Simulation summary

KScOF2 (P4/mmm) / HSE06 / calculated E_gap: 5.62 eV
tetragonal LaC2 (I4/mmm) / r²SCAN / r2SCAN resistivity of a square wire of width 8 nm at 300 K: 21.5 micro-ohm cm
BaNbO2N (P4mm) / r²SCAN / mass density: 6.26 g/cc / energy above the convex hull of competing phases: 25 meV atom⁻¹ / cohesive energy: 6.31 eV/atom
SrCaTl6 (P4/mmm) / PBEsol / mean linear thermal expansion coefficient at 300 K (full QHA, PBEsol): 40.6 10⁻⁶/K / PBEsol thermal expansion mode cancellation ratio −α_neg/α_pos at 300 K: 0.0 % / adiabatic temperature rise per unit pressure at 300 K (PBEsol): 18.1 K/GPa
Li2ReRu2Ir3 (P-6m2) / r²SCAN / mass density: 14.76 g/cc / energy above the convex hull of competing phases: 105 meV atom⁻¹ / cohesive energy: 5.71 eV/atom / electronic DOS g(EF): 0.83 per eV per atom
Sn2SeCl2 (P-3m1) / r2SCAN+rVV10 / mass density: 4.54 g/cc / energy above the convex hull of competing phases: 93 meV atom⁻¹ / cohesive energy: 3.28 eV/atom
cesium tin tribromide (CsSnBr3) (R-3c) / HSE06 / calculated E_gap: 0.96 eV
Ga7Sb5Se2I2 (Imm2) / r2SCAN+rVV10 / electron effective mass m*: 0.15 m0
NbTeI (R3m) / r2SCAN+rVV10 / E_f: -0.56 eV/atom
thallium borohydride (TlBH4) (P42/nmc) / r²SCAN / magnetization M: 0.00 μB/atom
CaNbO3(OH) (P21) / r²SCAN / maximum electromechanical coupling coefficient k_t²: 31.5 % / largest d33 over all crystal orientations: 56.3 pC/N / e33,max: 3.77 C m⁻² / largest transverse piezoelectric stress coefficient e31,f of a film clamped in plane: 5.18 C m⁻² / maximum longitudinal piezoelectric voltage coefficient: 117.3 mV m/N / maximum energy harvesting figure of merit e31,f²/ε: 66.9 GPa
PdAsP (Cc) / HSE06 / calculated E_gap: 1.01 eV [experimental value: PdAsP (phase not stated): band gap = 0.45 eV (ceramic, thermal gap, from data above 550 K, resistivity vs temperature)]
calcium magnesium silicide (CaMgSi) (P4/nmm) / r²SCAN / ε∞ (r2SCAN): 15.60
barium azide (Ba(N3)2) (C2/m) / HSE06, of the electrons alone, at long wavelengths / optical birefringence: 0.473 / index of refraction: 1.619
chromium selenide bromide (CrSeBr) (Amm2) / HSE06 / calculated smallest direct gap: 1.24 eV
Li7Tl (Fm-3m) / r²SCAN / mass density: 2.72 g/cc / energy above the convex hull of competing phases: 26 meV atom⁻¹ / cohesive energy: 1.76 eV/atom / electronic DOS g(EF): 0.40 per eV per atom
Ba2TiPoO6 (Fm-3m) / r2SCAN, averaged at 300 K / average effective mass of holes: 0.43 m0
In2TaMoS4 (P-6m2) / rev-vdW-DF2 / mean atomic volume: 20.5 Å³/atom
IrBe2B2 (P4/nmm) / LDA / TDDFT absorption depth at 30.4 nm: 24.1 nm / TDDFT absorption depth at 58.4 nm: 7.8 nm / reflectance at a wavelength of 30.4 nm from time-dependent density functional theory: 1.16 % / reflectance at a wavelength of 58.4 nm from time-dependent density functional theory: 29.0 %
Na2SrP4O12 (P4/nbm) / r²SCAN / mean atomic volume: 12.7 Å³/atom [experimental value: volume = 12.74 Å³/atom (diffraction)]
Na2CdSnS4 (P2/m) / r2SCAN+rVV10 / E_f: -0.97 eV/atom
Ba2SeCl2 (P-4m2) / HSE06 / calculated E_gap: 2.49 eV
LaOS (Cmce) / HSE06 / calculated smallest direct gap: 3.07 eV
tungsten aluminum boride (WAlB) (Cmcm) / r2SCAN, from the optical spectrum / ħω_p (Drude): 3.51 eV